Relaxed structures from a DFT study of interstitial Ni in GeO2 (P3121)

They can include metastable forms and reference structures, such as a clean host or a free molecule. Learned potentials proposed many of the starting structures, and made any amorphous part.

A periodic cell (Ge24NiO48, charge +2, atomic moments summing to 1.9 μB), relaxed in r2SCAN with forces of up to 0.11 eV/Å left:
73
Lattice="-4.9875 -8.6387 0 -9.9751 0 0 0 0 -11.3487" pbc="T T T"
Ge -8.76 -6.182 -11.323
Ge -6.153 -1.978 -11.32
Ge -1.248 -1.786 -11.251
O -4.315 -4.658 -10.865
O -9.39 -4.584 -10.904
O -6.801 -0.396 -10.912
O -1.885 -0.208 -10.85
O -13.841 -7.325 -9.976
O -8.931 -7.197 -9.887
O -6.331 -2.977 -9.884
O -11.364 -2.866 -9.872
Ge -12.742 -8.609 -9.481
Ge -7.852 -8.506 -9.409
Ge -5.27 -4.306 -9.42
Ge -10.313 -4.215 -9.43
O -3.831 -1.278 -8.982
O -6.292 -5.644 -8.913
O -11.35 -5.549 -8.938
O -8.79 -1.279 -8.917
O -11.648 -8.252 -8.133
O -9.237 -3.921 -8.059
O -4.207 -3.939 -8.06
O -6.822 -8.231 -8.003
Ge -11.035 -6.683 -7.629
Ge -8.565 -2.373 -7.561
Ge -3.523 -2.378 -7.64
Ge -6.068 -6.712 -7.533
O -4.387 -7.044 -7.117
O -9.342 -6.798 -7.142
O -6.896 -2.686 -7.067
O -1.856 -2.623 -7.132
O -4.308 -1.724 -6.18
O -11.808 -6.176 -6.116
O -6.847 -6.031 -6.077
O -9.356 -1.786 -6.081
Ge -5.98 -1.955 -5.761
Ge -13.487 -6.474 -5.702
Ge -8.541 -6.276 -5.678
Ge -11.065 -1.96 -5.693
O -4.079 -4.877 -5.2
O -6.66 -0.462 -5.154
O -1.689 -0.403 -5.147
O -9.027 -4.702 -4.885
O -6.075 -3.124 -4.376
O -13.798 -7.524 -4.307
O -8.822 -7.364 -4.325
O -11.359 -3.074 -4.323
Ge -4.973 -4.432 -3.795
Ge -7.734 -0.177 -3.788
Ge -2.778 -0.035 -3.81
Ge -10.424 -4.415 -3.74
Ni -7.689 -3.847 -3.614
O -11.397 -5.775 -3.284
O -8.592 -1.69 -3.343
O -3.813 -1.365 -3.308
O -6.38 -5.399 -3.191
O -6.788 -8.196 -2.418
O -9.272 -3.985 -2.381
O -4.048 -4.01 -2.381
O -11.823 -8.401 -2.329
Ge -3.591 -2.378 -1.881
Ge -11.2 -6.827 -1.847
Ge -6.251 -6.636 -1.842
Ge -8.762 -2.381 -1.68
O -9.506 -6.937 -1.393
O -4.553 -6.825 -1.448
O -1.912 -2.511 -1.372
O -7.076 -2.747 -1.308
O -12 -6.059 -0.488
O -7.087 -5.925 -0.477
O -4.503 -1.742 -0.523
O -9.54 -1.502 -0.415
Ge -3.708 -6.232 -0.003

A periodic cell (Ge24NiO48), relaxed in r2SCAN with forces of up to 0.16 eV/Å left:
73
Lattice="-4.9875 -8.6387 0 -9.9751 0 0 0 0 -11.3487" pbc="T T T"
Ge -13.436 -6.385 -11.282
Ge -11.09 -1.976 -11.329
Ge -6.089 -1.936 -11.314
Ni -11.373 -7.19 -11
O -4.172 -4.821 -10.813
O -9.066 -4.678 -10.822
O -1.761 -0.422 -10.827
O -6.692 -0.408 -10.592
O -8.865 -7.381 -10.118
O -11.28 -3.089 -9.967
O -6.28 -3.07 -9.989
O -14.067 -7.485 -9.926
Ge -10.215 -4.411 -9.509
Ge -5.241 -4.403 -9.487
Ge -2.83 -0.03 -9.486
Ge -7.962 -0.067 -9.329
O -11.202 -5.846 -9.104
O -6.371 -5.649 -8.964
O -3.876 -1.352 -8.983
O -8.867 -1.509 -8.939
O -6.859 -8.265 -8.058
O -4.265 -3.993 -8.064
O -11.918 -8.282 -7.955
O -9.342 -4.087 -8.003
Ge -6.18 -6.716 -7.574
Ge -3.677 -2.409 -7.573
Ge -11.168 -6.739 -7.55
Ge -8.679 -2.534 -7.505
O -4.507 -6.944 -7.074
O -6.988 -2.706 -7.055
O -1.998 -2.598 -7.083
O -9.507 -6.997 -7.041
O -6.99 -6.01 -6.175
O -12.002 -5.898 -6.25
O -4.506 -1.709 -6.182
O -9.474 -1.76 -6.138
Ge -8.658 -6.247 -5.675
Ge -3.679 -6.197 -5.699
Ge -6.177 -1.938 -5.681
Ge -1.187 -1.931 -5.662
O -9.259 -4.66 -5.204
O -4.302 -4.629 -5.202
O -6.808 -0.356 -5.246
O -1.761 -0.339 -5.187
O -8.793 -7.289 -4.263
O -13.782 -7.248 -4.289
O -11.342 -2.991 -4.262
O -6.346 -2.954 -4.243
Ge -12.732 -8.577 -3.803
Ge -7.714 -8.579 -3.756
Ge -10.255 -4.295 -3.784
Ge -5.276 -4.271 -3.77
O -11.238 -5.675 -3.34
O -6.256 -5.64 -3.266
O -3.776 -1.27 -3.274
O -8.819 -1.234 -3.275
O -11.629 -8.253 -2.471
O -6.652 -8.25 -2.383
O -9.225 -3.885 -2.405
O -4.276 -3.891 -2.367
Ge -11.004 -6.684 -1.893
Ge -5.956 -6.706 -1.886
Ge -8.612 -2.317 -1.9
Ge -3.605 -2.341 -1.887
O -9.238 -6.792 -1.563
O -4.272 -6.93 -1.432
O -1.933 -2.598 -1.413
O -6.934 -2.511 -1.398
O -11.76 -5.581 -0.577
O -9.418 -1.693 -0.454
O -4.433 -1.645 -0.474
O -6.762 -6.051 -0.446
Ge -8.467 -6.228 -0.076

A periodic cell (Ge24NiO48), relaxed in r2SCAN with forces of up to 0.18 eV/Å left:
73
Lattice="-4.9875 -8.6387 0 -9.9751 0 0 0 0 -11.3487" pbc="T T T"
Ge -3.623 -6.17 -11.325
O -9.23 -4.634 -10.873
O -6.782 -0.319 -10.891
O -1.629 -0.273 -10.949
O -4.232 -4.596 -10.834
O -11.272 -2.95 -9.962
O -8.753 -7.251 -9.947
O -13.789 -7.242 -9.929
O -6.322 -2.914 -9.947
Ge -7.686 -8.605 -9.575
Ge -12.778 -8.612 -9.485
Ge -10.231 -4.268 -9.464
Ge -5.219 -4.184 -9.416
O -3.613 -1.429 -9.29
O -11.234 -5.634 -8.967
O -6.256 -5.544 -8.971
O -8.819 -1.306 -8.971
O -11.758 -8.253 -8.08
O -6.743 -8.213 -8.121
O -9.231 -3.935 -8.048
O -4.258 -3.748 -8.02
Ge -11.159 -6.687 -7.567
Ge -6.094 -6.657 -7.621
Ge -8.613 -2.357 -7.563
Ge -3.605 -2.128 -7.612
O -4.433 -6.909 -7.09
O -6.944 -2.609 -7.066
O -1.934 -2.574 -7.125
O -9.496 -7.081 -6.956
Ni -4.376 -0.304 -6.506
O -6.942 -5.992 -6.211
O -11.943 -6.001 -6.149
O -9.422 -1.673 -6.148
O -4.403 -2.002 -5.827
Ge -3.652 -6.23 -5.658
Ge -1.139 -1.917 -5.704
Ge -8.57 -6.232 -5.633
Ge -6.181 -1.992 -5.597
O -9.281 -4.685 -5.225
O -4.305 -4.685 -5.163
O -1.773 -0.345 -5.195
O -6.77 -0.383 -5.133
O -13.82 -7.296 -4.263
O -11.304 -2.974 -4.294
O -8.748 -7.261 -4.208
O -6.458 -3.07 -4.222
Ge -7.722 -8.635 -3.752
Ge -10.274 -4.309 -3.801
Ge -5.308 -4.323 -3.758
Ge -12.782 -8.619 -3.747
O -11.299 -5.651 -3.306
O -6.315 -5.685 -3.286
O -8.832 -1.32 -3.277
O -3.815 -1.282 -3.251
O -6.68 -8.299 -2.372
O -9.244 -3.967 -2.407
O -4.274 -3.938 -2.377
O -11.77 -8.244 -2.349
Ge -11.121 -6.679 -1.876
Ge -6.096 -6.716 -1.871
Ge -8.598 -2.407 -1.906
Ge -3.631 -2.377 -1.881
O -9.445 -6.925 -1.393
O -4.418 -6.89 -1.381
O -6.924 -2.624 -1.416
O -1.955 -2.619 -1.4
O -11.922 -5.952 -0.478
O -6.933 -5.995 -0.496
O -9.397 -1.723 -0.492
O -4.467 -1.633 -0.522
Ge -8.61 -6.202 -0.015
Ge -6.129 -1.887 -0.018
Ge -1.106 -1.904 -0.024

A periodic cell (Ge24NiO48, charge +2, atomic moments summing to 2 μB), relaxed in r2SCAN:
73
Lattice="-4.9875 -8.6387 0 -9.9751 0 0 0 0 -11.3487" pbc="T T T"
Ge -11.046 -1.934 -11.308
O -9.225 -4.701 -10.867
O -4.245 -4.651 -10.936
O -6.753 -0.293 -10.857
O -1.667 -0.364 -10.738
O -8.833 -7.346 -10.017
O -6.326 -2.913 -9.958
O -13.81 -7.269 -9.93
O -11.274 -2.989 -9.914
Ge -5.319 -4.295 -9.597
Ge -12.779 -8.62 -9.463
Ge -10.241 -4.347 -9.472
Ge -7.727 -8.568 -9.441
O -6.331 -5.641 -9.081
O -11.333 -5.642 -8.997
O -8.831 -1.321 -8.984
O -3.742 -1.075 -8.488
O -9.233 -3.994 -8.052
O -4.339 -4.019 -8.133
O -11.778 -8.269 -8.036
O -6.952 -8.024 -7.894
Ge -11.2 -6.677 -7.589
Ge -6.09 -6.492 -7.568
Ge -8.614 -2.403 -7.609
Ge -3.65 -2.577 -7.493
O -9.475 -6.872 -7.102
O -6.945 -2.611 -7.086
O -4.467 -6.867 -7.042
O -1.992 -2.877 -7.017
Ni -8.495 -8.622 -6.614
O -6.961 -5.737 -6.22
O -9.468 -1.745 -6.198
O -11.927 -5.981 -6.146
O -4.499 -1.717 -6.135
Ge -8.62 -6.026 -5.742
Ge -11.089 -2.126 -5.672
Ge -3.623 -6.195 -5.63
Ge -6.222 -1.914 -5.643
O -1.972 -0.594 -5.337
O -4.247 -4.604 -5.192
O -6.792 -0.32 -5.189
O -9.294 -4.58 -5.095
O -8.724 -7.532 -4.753
O -13.824 -7.269 -4.25
O -11.326 -2.986 -4.164
O -6.347 -2.954 -4.239
Ge -12.788 -8.612 -3.765
Ge -5.252 -4.249 -3.77
Ge -2.74 -0.038 -3.79
Ge -10.295 -4.315 -3.642
O -11.278 -5.716 -3.291
O -6.29 -5.602 -3.323
O -8.826 -1.333 -3.315
O -3.851 -1.248 -3.203
O -6.65 -8.232 -2.503
O -11.762 -8.306 -2.361
O -4.233 -3.902 -2.375
O -9.24 -3.946 -2.292
Ge -11.116 -6.751 -1.862
Ge -6.058 -6.661 -1.932
Ge -8.595 -2.353 -1.887
Ge -3.619 -2.348 -1.823
O -9.402 -6.941 -1.48
O -4.4 -6.933 -1.425
O -6.908 -2.572 -1.432
O -1.93 -2.546 -1.375
O -6.916 -6.054 -0.513
O -11.895 -6.014 -0.465
O -9.389 -1.661 -0.466
O -4.418 -1.683 -0.391
Ge -8.603 -6.258 -0.056
Ge -3.605 -6.243 -0.004
Ge -6.136 -1.856 -0.021

A periodic cell (Ge24NiO48), relaxed in r2SCAN:
73
Lattice="-4.9875 -8.6387 0 -9.9751 0 0 0 0 -11.3487" pbc="T T T"
Ge -11.096 -1.945 -11.341
Ge -6.12 -1.908 -11.318
Ni -10.658 -7.032 -10.891
O -4.277 -4.689 -10.855
O -1.759 -0.383 -10.856
O -6.752 -0.335 -10.756
O -8.903 -4.482 -10.742
O -8.881 -7.38 -10.154
O -11.25 -3.037 -9.956
O -13.862 -7.32 -9.935
O -6.277 -2.939 -9.899
Ge -10.119 -4.295 -9.468
Ge -2.825 -0.006 -9.508
Ge -5.269 -4.307 -9.441
Ge -7.858 -0.008 -9.387
O -11.116 -5.731 -9.079
O -3.821 -1.356 -8.974
O -6.341 -5.602 -8.93
O -8.837 -1.375 -8.901
O -6.836 -8.224 -8.098
O -4.217 -3.973 -8.057
O -11.796 -8.227 -8.03
O -9.278 -3.974 -7.949
Ge -11.111 -6.673 -7.559
Ge -6.148 -6.697 -7.562
Ge -3.593 -2.4 -7.561
Ge -8.593 -2.422 -7.487
O -4.473 -6.955 -7.069
O -9.44 -6.916 -7.09
O -6.902 -2.636 -7.06
O -1.916 -2.629 -7.082
O -11.964 -5.917 -6.217
O -4.41 -1.712 -6.155
O -6.946 -6.041 -6.131
O -9.403 -1.744 -6.081
Ge -8.621 -6.283 -5.652
Ge -3.644 -6.234 -5.679
Ge -6.083 -1.933 -5.655
Ge -11.088 -2.001 -5.633
O -4.297 -4.681 -5.172
O -6.736 -0.357 -5.226
O -1.731 -0.42 -5.179
O -9.223 -4.734 -5.084
O -8.861 -7.461 -4.37
O -13.729 -7.286 -4.271
O -11.315 -3.072 -4.251
O -6.301 -2.969 -4.241
Ge -12.677 -8.611 -3.784
Ge -5.291 -4.329 -3.751
Ge -2.759 -0.05 -3.793
Ge -10.265 -4.379 -3.694
O -6.343 -5.657 -3.28
O -3.795 -1.382 -3.291
O -8.771 -1.275 -3.288
O -11.282 -5.712 -3.179
O -11.597 -8.346 -2.41
O -6.715 -8.316 -2.408
O -4.297 -3.969 -2.333
O -9.288 -3.878 -2.308
Ge -6.159 -6.73 -1.881
Ge -3.635 -2.407 -1.867
Ge -8.615 -2.318 -1.88
Ge -10.846 -6.835 -1.843
O -9.03 -6.623 -1.842
O -4.462 -6.964 -1.432
O -1.968 -2.66 -1.366
O -6.953 -2.59 -1.361
O -11.97 -6.061 -0.483
O -9.438 -1.617 -0.479
O -4.459 -1.645 -0.49
O -6.864 -6.054 -0.409
Ge -8.628 -6.089 -0.154
Ge -3.696 -6.273 -0.013

A periodic cell (Ge54NiO108, charge +2, atomic moments summing to 1.9 μB), relaxed in r2SCAN:
163
Lattice="7.4813 -4.3193 -11.3487 0 8.6387 -11.3487 7.4813 4.3193 11.3487" pbc="T T T"
O 8.034 2.584 -17.501
Ge 6.352 2.373 -17.013
O 5.749 3.951 -16.522
O 6.171 1.318 -15.609
O 3.694 5.645 -15.61
O 8.684 5.667 -15.625
Ge 7.219 -0.012 -15.138
Ge 4.735 4.312 -15.121
Ge 9.714 4.322 -15.135
O 8.684 2.98 -14.65
O 11.183 7.264 -14.665
O 6.171 7.328 -14.621
O 8.237 0.341 -13.737
O 5.729 4.695 -13.707
O 10.742 4.654 -13.738
Ge 8.873 1.912 -13.254
Ge 11.404 6.213 -13.261
Ge 6.39 6.253 -13.237
O 5.577 1.681 -12.752
O 8.066 6.007 -12.77
O 3.08 6.092 -12.717
O 10.587 6.901 -11.852
O 8.07 2.597 -11.837
O 5.591 6.98 -11.821
Ge 6.394 2.376 -11.351
Ge 8.918 6.656 -11.368
Ge 8.754 -2.015 -11.34
Ge 3.943 6.676 -11.309
O 5.754 3.941 -10.85
O 8.294 8.234 -10.862
O 13.243 8.228 -10.853
O 8.269 -0.421 -10.827
O 10.738 3.877 -10.834
O 3.368 8.288 -10.672
O 11.157 1.182 -9.99
O 8.691 5.611 -9.964
O 8.633 -3.086 -9.939
O 6.199 1.314 -9.949
O 3.716 5.633 -9.917
O 13.664 5.588 -9.939
Ge 12.216 8.592 -9.463
Ge 7.223 -0.017 -9.443
Ge 4.748 4.276 -9.44
Ge 9.719 4.276 -9.447
Ge 2.128 8.54 -9.354
Ge 7.307 8.543 -9.444
O 6.186 -1.362 -8.984
O 3.699 2.954 -8.951
O 8.668 2.952 -8.963
O 1.165 7.156 -8.961
O 6.166 7.306 -8.961
O 11.165 7.268 -8.98
O 13.227 8.967 -8.062
O 8.248 0.33 -8.049
O 5.749 4.662 -8.038
O 10.728 4.651 -8.05
O 3.185 8.96 -8.002
O 8.25 8.985 -8.038
Ge 6.358 -2.418 -7.577
Ge 8.856 1.908 -7.551
Ge 6.364 6.234 -7.551
Ge 11.361 6.221 -7.569
Ge 3.884 1.895 -7.545
Ge 1.354 6.128 -7.513
O 8.039 -2.646 -7.089
O 10.539 1.682 -7.084
O 3.046 5.979 -7.06
O 8.045 6.032 -7.086
O 13.035 5.994 -7.076
O 5.552 1.662 -7.032
O 5.533 10.247 -7.016
O 5.563 -1.719 -6.164
O 10.478 -1.592 -6.238
O 3.056 2.594 -6.151
O 13.04 2.581 -6.152
O 10.549 6.939 -6.173
O 5.537 6.953 -6.17
O 8.041 2.604 -6.148
Ge 3.89 -1.961 -5.679
Ge 8.823 -1.921 -5.685
Ge 1.378 2.367 -5.677
Ge 11.357 2.372 -5.679
Ge 3.862 6.729 -5.683
Ge 8.876 6.719 -5.684
Ge 6.369 2.39 -5.648
O 3.244 -0.39 -5.215
O 8.194 -0.351 -5.198
O 0.751 3.938 -5.193
O 5.739 3.97 -5.191
O 10.77 3.962 -5.21
O 3.228 8.304 -5.213
O 8.244 8.282 -5.181
O 1.208 1.32 -4.26
O 11.156 1.301 -4.283
O 8.689 5.656 -4.284
O 6.188 1.386 -4.19
O 3.705 5.706 -4.249
O 6.218 9.961 -4.232
Ge 2.229 -0.039 -3.82
Ge 7.215 0.009 -3.777
Ge 12.208 -0.031 -3.807
Ge 9.762 4.347 -3.815
Ge 4.771 4.396 -3.784
Ge 7.261 8.625 -3.755
O 8.747 2.972 -3.368
O 13.661 2.965 -3.321
O 3.682 3.093 -3.257
O 6.214 7.296 -3.264
O 11.178 7.3 -3.283
O 8.68 11.609 -3.276
O 13.228 0.321 -2.408
O 3.293 0.352 -2.444
O 8.237 0.373 -2.376
O 5.789 4.664 -2.369
O 10.745 4.674 -2.386
O 8.284 8.982 -2.356
Ge 3.868 1.929 -1.992
Ge 9.026 1.897 -2.013
Ge 13.84 1.895 -1.936
Ge 6.414 6.242 -1.865
Ge 11.384 6.238 -1.886
Ge 8.876 10.563 -1.866
O 0.563 1.645 -1.445
O 10.66 1.652 -1.441
O 3.061 5.951 -1.406
O 8.082 5.984 -1.385
O 5.593 10.29 -1.409
O 5.401 1.582 -1.108
O 8.216 2.664 -0.605
O 13.096 2.586 -0.489
O 5.561 6.872 -0.453
O 10.576 6.928 -0.472
O 8.066 11.247 -0.454
O 3.025 2.37 -0.433
Ge 6.617 2.428 -0.043
Ge 11.421 2.357 0.002
Ge 3.876 6.64 -0.002
Ge 8.906 6.679 0.015
Ge 6.385 10.975 0.015
O 5.807 3.886 0.492
O 10.769 3.918 0.479
O 8.244 8.233 0.505
Ni 4.329 1.4 0.73
O 6.279 1.275 1.318
O 11.185 1.29 1.385
O 8.701 5.6 1.398
Ge 4.797 4.281 1.9
Ge 9.76 4.283 1.882
Ge 7.208 8.563 1.894
O 3.918 2.73 2.268
O 8.693 2.948 2.343
O 6.175 7.213 2.37
O 5.724 4.616 3.339
O 10.752 4.642 3.296
O 8.208 8.891 3.322
Ge 8.89 1.922 3.773
Ge 6.377 6.204 3.806
Ge 3.867 1.858 3.872
O 10.558 1.671 4.259
O 8.049 5.953 4.282
O 8.049 2.615 5.161
Ge 6.396 2.353 5.698
O 5.735 3.921 6.138

A periodic cell (Ge54NiO108), relaxed in r2SCAN with forces of up to 0.11 eV/Å left:
163
Lattice="7.4813 -4.3193 -11.3487 0 8.6387 -11.3487 7.4813 4.3193 11.3487" pbc="T T T"
O 8.045 2.641 -17.509
Ge 6.375 2.39 -17.019
O 5.724 3.952 -16.534
O 6.177 1.325 -15.622
O 3.674 5.654 -15.617
O 8.494 5.527 -15.54
Ge 7.217 -0.008 -15.134
Ge 4.716 4.323 -15.132
Ge 9.655 4.278 -15.087
O 8.644 2.923 -14.609
O 6.124 7.322 -14.601
O 11.145 7.354 -14.559
O 8.217 0.321 -13.713
O 5.709 4.684 -13.716
O 10.684 4.683 -13.71
Ge 8.845 1.885 -13.201
Ge 6.336 6.249 -13.211
Ge 11.334 6.238 -13.208
O 5.543 1.699 -12.756
O 8.011 6.009 -12.723
O 3.05 6.06 -12.728
O 8.028 2.598 -11.807
O 10.519 6.918 -11.797
O 5.537 6.953 -11.804
Ge 13.844 6.725 -11.362
Ge 6.342 2.395 -11.343
Ge 8.838 6.703 -11.326
Ge 3.856 6.76 -11.318
O 8.208 -0.34 -10.887
O 5.728 3.97 -10.858
O 10.722 3.983 -10.873
O 13.19 8.284 -10.877
O 3.26 8.334 -10.818
O 8.235 8.279 -10.85
O 8.675 -2.927 -9.965
O 11.226 1.368 -9.955
O 6.146 1.333 -9.943
O 8.654 5.642 -9.921
O 3.667 5.677 -9.934
O 13.677 5.685 -9.944
Ge 7.183 -0.015 -9.49
Ge 9.732 4.338 -9.455
Ge 4.719 4.352 -9.457
Ge 12.184 8.63 -9.468
Ge 7.216 8.672 -9.46
Ge 2.276 8.756 -9.403
O 6.154 -1.346 -8.978
O 3.685 3.01 -8.976
O 8.725 2.976 -8.97
O 6.166 7.347 -8.967
O 11.156 7.291 -8.969
O 1.235 7.401 -8.95
O 8.201 0.352 -8.082
O 5.739 4.716 -8.063
O 8.23 9.018 -8.054
O 13.19 8.991 -8.062
O 10.741 4.672 -8.047
O 3.22 9.215 -8.003
Ge 6.342 -2.4 -7.571
Ge 3.873 1.944 -7.583
Ge 8.813 1.918 -7.581
Ge 11.362 6.249 -7.558
Ge 1.399 6.31 -7.577
Ge 6.357 6.288 -7.566
O 8.006 -2.66 -7.062
O 5.546 1.704 -7.085
O 8.029 6.032 -7.078
O 13.034 6.013 -7.07
O 3.069 6.06 -7.084
O 10.479 1.541 -6.978
Ni 10.569 -0.327 -6.495
O 5.536 -1.7 -6.163
O 3.055 2.633 -6.177
O 8.036 2.611 -6.166
O 13.022 2.635 -6.233
O 10.534 6.938 -6.161
O 5.548 6.972 -6.151
O 10.523 -2.008 -5.802
Ge 3.861 -1.929 -5.673
Ge 1.383 2.395 -5.683
Ge 6.354 2.392 -5.675
Ge 3.872 6.736 -5.664
Ge 8.855 6.721 -5.681
Ge 8.752 -2.055 -5.582
Ge 11.398 2.387 -5.649
O 3.241 -0.356 -5.188
O 8.177 -0.432 -5.151
O 10.701 3.936 -5.232
O 0.738 3.956 -5.195
O 5.751 3.972 -5.207
O 8.242 8.291 -5.184
O 3.188 8.26 -5.138
O 1.193 1.34 -4.282
O 6.162 1.344 -4.267
O 8.669 5.645 -4.289
O 3.684 5.654 -4.28
O 6.178 9.987 -4.283
O 11.2 1.328 -4.25
Ge 2.233 0.01 -3.784
Ge 7.176 -0.001 -3.755
Ge 4.737 4.334 -3.805
Ge 9.711 4.319 -3.806
Ge 7.223 8.664 -3.788
Ge 12.239 -0.021 -3.745
O 3.711 2.985 -3.341
O 8.703 2.959 -3.332
O 13.649 2.976 -3.31
O 6.19 7.324 -3.31
O 11.156 7.307 -3.305
O 8.67 11.642 -3.295
O 3.251 0.377 -2.386
O 8.227 0.354 -2.381
O 13.263 0.352 -2.361
O 5.753 4.699 -2.409
O 10.736 4.677 -2.414
O 8.237 9.025 -2.386
Ge 3.89 1.949 -1.921
Ge 8.899 1.912 -1.92
Ge 13.862 1.938 -1.892
Ge 11.351 6.249 -1.907
Ge 6.377 6.267 -1.909
Ge 8.862 10.592 -1.889
O 0.573 1.706 -1.417
O 5.563 1.716 -1.423
O 10.572 1.679 -1.427
O 3.048 6.005 -1.388
O 8.049 6.031 -1.414
O 5.534 10.319 -1.395
O 3.045 2.702 -0.572
O 8.098 2.623 -0.523
O 13.037 2.636 -0.492
O 10.54 6.938 -0.499
O 5.548 6.984 -0.525
O 8.034 11.288 -0.494
Ge 1.397 2.422 -0.029
Ge 6.417 2.421 -0.046
Ge 11.362 2.382 -0.009
Ge 3.883 6.74 -0.017
Ge 8.864 6.722 -0.008
O 5.883 4.047 0.383
O 10.727 3.952 0.473
O 8.249 8.297 0.474
O 11.152 1.331 1.394
O 6.228 1.381 1.364
O 8.682 5.663 1.395
Ge 4.808 4.327 1.758
Ge 9.72 4.324 1.877
Ge 7.25 8.681 1.88
O 3.895 2.862 2.034
O 8.673 3.003 2.377
O 6.211 7.341 2.355
O 5.744 4.696 3.226
O 10.732 4.694 3.276
O 8.26 9.058 3.273
Ge 3.864 2.207 3.735
Ge 6.393 6.252 3.727
Ge 8.856 1.948 3.783
O 5.532 1.747 4.234
O 10.532 1.702 4.268
O 8.051 6.02 4.257
O 8.044 2.634 5.192
Ge 6.353 2.389 5.643
O 5.755 3.962 6.187

A periodic cell (Ge54NiO108, charge -1, atomic moments summing to 0.9 μB), relaxed in r2SCAN with forces of up to 0.11 eV/Å left:
163
Lattice="7.4813 -4.3193 -11.3487 0 8.6387 -11.3487 7.4813 4.3193 11.3487" pbc="T T T"
O 8.022 2.622 -17.481
Ge 6.341 2.393 -17.004
O 5.723 3.967 -16.516
O 8.709 5.623 -15.675
O 6.14 1.329 -15.611
O 3.665 5.683 -15.615
Ge 7.176 -0.01 -15.119
Ge 4.7 4.347 -15.125
Ge 9.715 4.283 -15.142
O 6.209 7.284 -14.657
O 11.148 7.256 -14.698
O 8.644 2.982 -14.636
O 8.179 0.362 -13.714
O 5.682 4.707 -13.702
O 10.716 4.659 -13.734
Ge 11.353 6.233 -13.271
Ge 8.824 1.926 -13.228
Ge 6.351 6.268 -13.229
O 5.514 1.72 -12.754
O 8.013 5.975 -12.731
O 3.026 6.069 -12.699
O 10.538 6.909 -11.859
O 8 2.635 -11.835
O 5.532 7.022 -11.847
Ge 8.749 -1.904 -11.383
Ge 11.343 2.387 -11.351
Ge 8.866 6.682 -11.356
Ge 13.816 6.721 -11.35
Ge 6.323 2.418 -11.348
Ge 3.867 6.784 -11.329
O 8.045 -0.351 -10.901
O 5.707 3.999 -10.87
O 8.266 8.259 -10.88
O 13.165 8.284 -10.872
O 10.7 3.941 -10.838
O 3.232 8.351 -10.76
O 11.209 1.276 -9.983
O 8.564 -2.959 -9.942
O 6.101 1.393 -9.924
O 8.662 5.645 -9.938
O 3.692 5.728 -9.926
O 13.627 5.664 -9.944
Ge 7.118 0.032 -9.457
Ge 4.709 4.367 -9.459
Ge 7.231 8.663 -9.505
Ge 12.151 8.663 -9.475
Ge 9.696 4.314 -9.438
Ge 2.107 8.684 -9.402
O 8.65 2.983 -8.969
O 3.626 3.064 -8.98
O 6.193 7.326 -8.979
O 11.134 7.315 -8.973
O 6.087 -1.294 -8.935
O 1.137 7.306 -8.927
O 8.193 0.359 -8.088
O 5.733 4.703 -8.059
O 8.235 9.02 -8.086
O 13.182 9.016 -8.083
O 3.182 9.066 -8.051
O 10.715 4.69 -8.044
Ge 6.338 -2.384 -7.57
Ge 8.831 1.916 -7.572
Ge 3.842 1.987 -7.593
Ge 6.377 6.27 -7.577
Ge 11.337 6.267 -7.566
Ge 1.36 6.238 -7.529
O 5.535 1.799 -7.156
O 8.018 -2.646 -7.106
O 10.513 1.715 -7.103
O 3.037 5.997 -7.066
O 8.047 6.025 -7.074
O 13.013 6.038 -7.074
O 10.518 -1.613 -6.26
O 8.026 2.612 -6.166
O 3.045 2.668 -6.169
O 5.543 6.924 -6.163
O 10.528 6.957 -6.157
O 5.544 -1.719 -6.142
O 12.99 2.67 -6.15
Ge 3.856 -1.911 -5.681
Ge 8.868 -1.944 -5.719
Ge 6.343 2.382 -5.697
Ge 11.312 2.402 -5.685
Ge 8.854 6.72 -5.663
Ge 1.387 2.403 -5.64
Ge 3.888 6.631 -5.646
O 3.184 -0.348 -5.256
O 8.236 -0.39 -5.228
O 0.716 3.963 -5.17
O 10.677 3.96 -5.175
O 3.258 8.208 -5.173
O 8.23 8.296 -5.186
O 5.763 3.931 -5.109
O 6.093 1.158 -4.463
O 11.107 1.313 -4.312
O 3.676 5.557 -4.264
O 8.657 5.674 -4.258
O 6.186 10.005 -4.253
O 1.235 1.363 -4.23
Ge 2.316 0.047 -3.756
Ge 7.232 -0.01 -3.818
Ge 12.149 -0.009 -3.812
Ge 9.667 4.315 -3.766
Ge 7.235 8.676 -3.775
Ge 4.722 4.237 -3.702
O 8.611 3.001 -3.291
O 13.602 2.984 -3.3
O 11.136 7.331 -3.301
O 6.179 7.358 -3.295
O 8.688 11.707 -3.272
O 3.751 2.886 -3.173
O 8.34 0.309 -2.483
O 3.442 0.277 -2.436
O 13.12 0.353 -2.389
O 10.693 4.701 -2.378
O 8.25 9.056 -2.382
O 5.691 4.759 -2.319
O 6.139 1.992 -1.963
Ge 8.758 1.923 -1.884
Ge 13.752 1.92 -1.893
Ge 6.351 6.315 -1.879
Ge 11.32 6.271 -1.899
Ge 8.848 10.636 -1.884
Ge 4.263 1.777 -1.819
O 10.479 1.719 -1.463
O 0.441 1.637 -1.39
O 3.018 6.028 -1.396
O 8.03 6.079 -1.399
O 5.546 10.339 -1.419
O 12.936 2.63 -0.5
O 2.922 2.663 -0.495
O 5.515 7.046 -0.505
O 10.52 6.982 -0.492
O 8.012 11.298 -0.471
O 8.129 2.579 -0.374
Ge 6.332 2.53 -0.208
Ge 11.252 2.396 -0.036
Ge 8.851 6.748 0.013
Ni 4.318 1.613 0.435
O 10.686 3.978 0.491
O 8.207 8.315 0.497
O 6.119 4.181 0.562
O 6.182 1.314 1.272
O 11.092 1.337 1.379
O 8.679 5.72 1.435
Ge 4.901 4.356 1.82
Ge 9.68 4.347 1.891
Ge 7.189 8.653 1.898
O 3.931 2.898 2.236
O 8.636 3.041 2.426
O 6.168 7.307 2.396
O 10.717 4.729 3.274
O 8.193 9.004 3.309
O 5.68 4.718 3.365
Ge 8.861 1.94 3.782
Ge 3.914 1.962 3.757
Ge 6.355 6.277 3.822
O 5.558 1.668 4.297
O 10.537 1.691 4.263
O 8.023 6.027 4.32
O 8.05 2.617 5.201
Ge 6.377 2.405 5.684
O 5.711 3.966 6.149
